Formula & Symmetry & Case & Method & Result & measured \\
\hline
Ga3Al5O12 & R-3 & no spin & HSE06 hybrid DFT & enthalpy of formation -2.7 eV per atom & - \\
orthorhombic inverse perovskite Ca$_3$SiO & Pnma & - & HSE06 hybrid DFT & calculated bandgap 0.6 eV & band gap 0.87 eV (powder, diffuse reflectance) \\